Computed values

With DFT (PBEsol), we obtain for TaTiMn4B2 [Amm2] a lattice parameter a of 6.598 Å, a lattice parameter b of 2.924 Å, a c-axis length of 8.725 Å, a volumetric mass density of 9.276 g/cm³, a mean distance to the closest neighbouring atom of 2.157 Å and a shortest B–neighbor distance in the first coordination shell of 2.084 Å.

With MACE-MPA-0+D3(BJ) (machine-learned potential), we obtain for C2H6Hg2O6S2 [C2/c] (1.5 GPa) a cell volume per atom of 12.3 A^3/atom.

With DFT (PBEsol), we obtain for MoAu5 [P2/m] a cell volume per atom of 16.9 A^3/atom.

With r2SCAN+rVV10, we obtain for Rb2Sc2Bi2S [I4/mmm] a N(E) within ~0.2 eV of E_F of 0.197 states/eV per atom.

Calculations on CaAuAs [P-6m2] (-2.4% uniaxial strain along [1-100]) with DFT (PBEsol) yield a cell volume per atom of 22.1 A^3/atom.

Calculations on Cu2CoS3 [Pmmn] with PET-MAD-S 1.6 (machine-learned potential) yield a cell volume per atom of 17.3 A^3/atom.

Calculations on Hf5Zn2Al [I4/mmm] with BEEF-vdW yield a cell volume per atom of 19.4 A^3/atom.

Calculations on Cs2AuBi [Cmcm] with MS2 yield a m_e* of 0.24 m₀.

Calculations on KSc2NbO6 [C2/m] with SevenNet-0 (machine-learned potential) yield a formation energy from the elements of -2.91 eV per atom.

Calculations on Mg2Ga2Te2Se3 [P-3m1] with SevenNet-l3i5+D3(BJ) (machine-learned potential) yield a compression modulus of 34 GPa.

With HSE06 hybrid DFT, we obtain for Sc2GeO4 [Fd-3m] (12 GPa) a lattice parameter a of 8.818 Å, a volumetric mass density of 4.389 g/cm³, a mean distance to the closest neighbouring atom of 2.094 Å, a shortest Sc–neighbor distance in the first coordination shell of 2.089 Å, a largest Sc–ligand distance in the first coordination shell of 2.089 Å and a relative change in volume ΔV/V_0 of -6.992 %.

Calculations on Zr3V2C3N2 [I4/mmm] with MACE-MPA-0 (machine-learned potential) yield an elastic stiffness c44 of 97.71 GPa, a Poisson's ratio (Voigt–Reuss–Hill average) of 0.243, a longitudinal wave speed c_L in a polycrystal of 7.735 km/s, a polycrystalline shear wave velocity of 4.509 km/s and a Θ_D (elastic) of 660.8 K.

Experiment gives CaAuBi (F-43m) a volume of 26.80 Å³/atom (diffraction). Calculations on CaAuBi [P6_3/mmc] with rMS-RPBEl yield a cell volume per atom of 27.9 A^3/atom.

With B3LYP, we obtain for ScBiS3 [R3c] (+2% biaxial strain parallel to (0001)) a calculated direct gap E_g,dir of 2.995 eV.

With r2SCAN meta-GGA, we obtain for SrPb3 [R-3m] a volumetric mass density of 9.226 g/cm³, a mean distance to the closest neighbouring atom of 3.390 Å, a lattice parameter a of 7.124 Å, a c-axis length of 26.14 Å and an average nearest-neighbor distance at the 12-coordinate Sr site of 3.598 Å.

With DFT (PBEsol), we obtain for Mn6B2Si [Immm] (-0.8% biaxial strain in the (100) plane) a cell volume per atom of 9.2 A^3/atom.